Calculated properties

At the MACE-MPA-0 (machine-learned potential) level, GeZn2O3 in P63mc shows a lowest optical phonon frequency at Γ (imaginary shown as negative) of -30.25 1/cm.

According to DFT-PBE, CrMoO6 in P4mm (same cell size and shape as WMoO6) (remark: doubtful) has a lowest optical phonon frequency at Γ (imaginary shown as negative) of -624.8 1/cm.

At the DFT-PBEsol level, ZrGeO4 in I-4m2 (at a pressure of 6 GPa) shows a lowest optical phonon frequency at Γ (imaginary shown as negative) of 163.9 1/cm.

At the CHGNet 0.3.0 (machine-learned potential) level, L12 NiPt3 (remark: not the ground state) shows a lowest optical phonon frequency at Γ (imaginary shown as negative) of 74.73 1/cm.

At the MACE-MPA-0 (machine-learned potential) level, Sc2SSe2 in P-6m2 shows a lowest optical phonon frequency at Γ (imaginary shown as negative) of -71.55 1/cm.

According to PET-MAD-S 1.6 (machine-learned potential), AuBeSb in P63mc has a lowest optical phonon frequency at Γ (imaginary shown as negative) of 29.16 1/cm.

According to DFT-PBEsol, tetragonal BaTiO3 in P4mm has a lowest optical phonon frequency at Γ (imaginary shown as negative) of -118.4 1/cm, an orientationally averaged electronic relative permittivity εr,∞ of 6.205, an isotropically averaged refractive index n(λ → ∞) of 2.491 and a birefringence n∥ − n⊥ relative to the optic axis of -0.156. Experiment gives BaTiO3 (P4mm) an electronic permittivity of 5.3 (tetragonal perovskite, single crystal, ellipsometry), a refractive index of 2.4 (perovskite) and a size of the birefringence of 0.07 (single crystal).

At the DFT-PBEsol level, a sheet of HfSTe (+1% biaxial strain in its plane) shows a lowest optical phonon frequency at Γ (imaginary shown as negative) of 93.82 1/cm.

According to PBE+D3(BJ), 1T-TaS2 has a lowest optical phonon frequency at Γ (imaginary shown as negative) of 226.7 1/cm.

At the DFT (LDA) level, Cs3FBr2 in P-6m2 shows a lowest optical phonon frequency at Γ (imaginary shown as negative) of 13.65 1/cm.

According to DFT (LDA), ZnAl2Se4 in I-4 (under uniaxial strain of -3% in the [001] direction) has a lowest optical phonon frequency at Γ (imaginary shown as negative) of 83.98 1/cm.

According to DFT-PBE, lonsdaleite (C) (under biaxial strain of -1% in the (0001) plane) has a lowest optical phonon frequency at Γ (imaginary shown as negative) of 530.0 1/cm.

According to DFT-PBEsol, Ge3Si3N8 in C2 (+1.6% uniaxial strain along [001]) has a lowest optical phonon frequency at Γ (imaginary shown as negative) of 177.2 1/cm and an orientationally averaged electronic relative permittivity εr,∞ of 5.250.

At the DFT-PBE level, D022 TiAl3 in I4/mmm (-0.8% uniaxial strain along [110]) shows a lowest optical phonon frequency at Γ (imaginary shown as negative) of 196.2 1/cm.

According to DFT-PBE, NiAs-type TiAs in P63/mmc (-0.8% biaxial strain in the (0001) plane) has a lowest optical phonon frequency at Γ (imaginary shown as negative) of 183.7 1/cm.

At the DFT (LDA) level, InAlPSb in R3m (under biaxial strain of +2% in the (0001) plane) shows a lowest optical phonon frequency at Γ (imaginary shown as negative) of 52.47 1/cm.

At the PBE+D3(BJ) level, Ga4TeSe2S in P3m1 shows a lowest optical phonon frequency at Γ (imaginary shown as negative) of 19.55 1/cm.

According to PET-OMAD-S (machine-learned potential), GaAlAsSb in P3m1 (under uniaxial strain of +0.8% in the [0001] direction) has a lowest optical phonon frequency at Γ (imaginary shown as negative) of 54.10 1/cm.

According to MACE-MPA-0 (machine-learned potential), Hf2VRh in P4/mmm has a lowest optical phonon frequency at Γ (imaginary shown as negative) of 75.71 1/cm.

At the SevenNet-0+D3(BJ) (machine-learned potential) level, InGa3Te2Se2 in P3m1 ((0001) in-plane biaxial strain of -2.4%, no out-of-plane cell relaxation) shows a lowest optical phonon frequency at Γ (imaginary shown as negative) of 16.22 1/cm.

According to DFT-PBE, InGaAs2 in P3m1 (under biaxial strain of -1.5% in the (0001) plane) has a lowest optical phonon frequency at Γ (imaginary shown as negative) of 43.32 1/cm.

At the DFT (r2SCAN) level, HfSiC2 in P63mc (+1.5% biaxial strain in the (10-10) plane) shows a lowest optical phonon frequency at Γ (imaginary shown as negative) of 48.93 1/cm, an orientationally averaged electronic relative permittivity εr,∞ of 10.92 and an isotropically averaged refractive index n(λ → ∞) of 3.304.

According to GFN1-xTB (tight binding), SiGe in Ama2 has a lowest optical phonon frequency at Γ (imaginary shown as negative) of 59.10 1/cm.

According to DFT-PBEsol, InGa2P3 in Imm2 has a lowest optical phonon frequency at Γ (imaginary shown as negative) of 76.14 1/cm.